DFT results

Calculations on CsRbCd<sub>2</sub>P<sub>2</sub> (P4mm, #99) with PBEsol yield a lowest ω<sub>opt</sub>(Γ) (< 0 if imaginary) of 61.83 1/cm, a mean phonon thermal conductivity κ<sub>ph</sub> at a temperature of 300 K of 2.136 W/m·K, a phonon thermal conductivity perpendicular to the c-axis at 300 K of 2.787 W/m·K, a c-axis lattice thermal conductivity at 300 K of 0.836 W/m·K and a Tr(κ<sub>L</sub>)/3 at 300 K with zero isotopic mass variance of 2.159 W/m·K.
With r2SCAN+SOC, we obtain for In<sub>2</sub>AlGaS<sub>4</sub> (Cm, #8) ((010) biaxial strain, ε = +0.5%) a calculated band-gap energy of 1.28 eV.
Calculations on CsSnH (P2<sub>1</sub>/m, #11) with r2SCAN (remark: without LO-TO splitting) yield an ω<sub>max</sub>(Γ) of 1546 1/cm.
Calculations on Cu<sub>2</sub>GeSe<sub>3</sub> (Cc, #9) with MACE-MPA-0 (machine-learned potential) yield a formation energy from the elements of -0.25 eV per atom. Measurements on it find a formation enthalpy of -173.9 kJ/mol (powder, 298 K, EMF with a solid Cu+ electrolyte).